Calculations on GaInO<sub>3</sub> (Cmc2<sub>1</sub>, no. 36) (+0.75% uniaxial strain along [100]) with HSE06+D3(BJ) yield a volume of 12.2 Å3/atom. When unstrained GaInO3 (P63/mmc) is measured, the volume is 11.42 Å³/atom (diffraction).